Calculated properties

F10MgMn2Sr2 (#12)
functional: r²SCAN
largest on-site spin moment: 4.610 μB

C3GeTa4 (#215), uniaxial strain ∥ [001]: +1.5%
functional: vdW-DF
remark: without LO-TO splitting
highest optical phonon frequency at Γ: 645 cm^-1

Ga5N6Y (#164)
functional: r²SCAN
volume: 10.3 A^3/atom

Li2SnTe6W (#146)
functional: GGA-PBE
formation enthalpy: -0.21 eV/atom

InSb3Se2Te4 (#160)
functional: SevenNet-0+D3(BJ) (machine-learned potential)
lowest optical phonon frequency at Γ (imaginary shown as negative): 15.65 cm^-1

SrBa2F6 (P-3m1)
functional: r²SCAN
calculated band-gap energy: 7.45 eV

In3P2As (C222)
functional: GGA-PBE
remark: doubtful: the gap is so narrow that the bands may be crossed or inverted
calculated band-gap energy: 0.09 eV

CuKS4Y2 (#63), biaxially strained by -0.5% in the (001) plane
functional: GGA-PBEsol
calculated minimum direct energy gap: 0.974 eV

PbAs2S4 (Pnma), at 3 GPa
functional: PET-MAD-S 1.6 (machine-learned potential)
volume: 21.4 A^3/atom
experiment: PbAs2S4 (Pnma) at ambient pressure: volume = 23.16 Å³/atom (diffraction)

MnNiO2 (I41/amd)
functional: GGA-PBEsol
volume: 9.5 A^3/atom

PbCdS2 (P4/mmm), at 3 GPa
functional: CHGNet 0.3.0 (machine-learned potential)
volume: 23.1 A^3/atom

AgAl2Cu (#187), biaxially strained by -1.5% in the (0001) plane
functional: EAM (force field)
remark: doubtful: it relaxed to a cell whose proportions differ from the given one's by over 8%
volume: 15.4 A^3/atom

Al2BaO6Ti (#123)
functional: rigid-ion Morse (force field)
remark: without LO-TO splitting
highest optical phonon frequency at Γ: 856 cm^-1

TaMoAs2Cl2 (Cm), +1.2% uniaxial strain along [001]
functional: PBE+D3(BJ)
electronic DOS in a window of about ±0.2 eV centered on the Fermi energy: 0.492 states/eV per atom
E_strain: 1.100 meV atom⁻¹
uniaxial stress (tension positive): 1.884 GPa

YAl2 (Fd-3m)
functional: GGA-PBE
volume: 20.3 A^3/atom

MoReS8W2 (#6)
functional: DFT-LDA
electronic DOS in a window of about ±0.4 eV centered on the Fermi energy: 0.326 states/eV per atom

CGe3Ti4 (#215)
functional: GGA-PBEsol
electronic DOS in a window of about ±0.2 eV centered on the Fermi energy: 0.811 states/eV per atom

CoFeNi6 (#123)
functional: PET-OMat-S (machine-learned potential)
volume: 10.9 A^3/atom

Pb3Si2C3 (P3m1)
functional: rev-vdW-DF2
formation enthalpy: 0.53 eV/atom

β-gallium(III) oxide (#12), +4.5% [100] uniaxial strain, lateral dimensions fixed
functional: GFN1-xTB (tight binding)
E_strain: 10.27 meV atom⁻¹
uniaxial stress (tension positive): 5.896 GPa

AgAl3 (#187)
functional: DFT-LDA
volume: 15.9 A^3/atom

S4VW (#187)
functional: DFT-LDA
electronic DOS in a window of about ±0.2 eV centered on the Fermi energy: 0.507 states/eV per atom
largest on-site spin moment: 0.000 μB

molybdenum
functional: MACE-MPA-0 (machine-learned potential)
Voigt–Reuss–Hill shear modulus: 109.5 GPa
VRH Young's modulus: 293.5 GPa
elastic modulus C11: 515.8 GPa
elastic modulus C12: 202.8 GPa
elastic modulus C44: 85.86 GPa
experiment: shear modulus = 122 GPa (bcc), Young's modulus = 320 GPa (bcc, 293 K), C11 = 460 GPa (bcc), C12 = 163 GPa (body-centered cubic, quoted earlier experiment), C44 = 109 GPa (body-centered cubic, quoted earlier experiment)

RbFeTe2 (C2/c)
functional: PET-OMat-S (machine-learned potential)
volume: 35.7 A^3/atom

Ru3Ir (Imm2), -0.8% biaxial strain in the (100) plane
functional: GGA-PBEsol
distance from Ru to its farthest first-shell neighbor: 2.713 angstrom
(100) out-of-plane strain: 0.523 %

In2AlPAs2 (Cm)
functional: DFT-LDA
volume: 24.6 A^3/atom

PbSe2Zn (#166)
functional: revPBE+D3(BJ)
calculated band-gap energy: 0.00 eV

AlBi2I2Pd3 (#119), 3 GPa
functional: PBE+D3(BJ)
length of lattice vector a: 3.691 angstrom
length of lattice vector c: 27.30 angstrom
ρ_calc: 9.092 g cm⁻³
mean distance to the closest neighbouring atom: 2.802 angstrom
d_min(I–first shell): 3.079 angstrom
distance from I to its farthest first-shell neighbor: 3.079 angstrom

ThOs2B2 (Fddd), +1.5% biaxial strain in the (010) plane
functional: SevenNet-l3i5 (machine-learned potential)
volume: 15.6 A^3/atom

CHfN2Nb2 (#156)
functional: PET-OMat-S (machine-learned potential)
remark: without LO-TO splitting
highest optical phonon frequency at Γ: 597 cm^-1

magnesium orthogermanate (#164), uniaxial strain ∥ [11-20]: +1.6%
functional: PET-MAD-S 1.6+D3(BJ) (machine-learned potential)
E_strain: 1.268 meV atom⁻¹
uniaxial stress (tension positive): 2.327 GPa

Fe7NiPt8 (#65)
functional: SevenNet-0 (machine-learned potential)
volume: 14.0 A^3/atom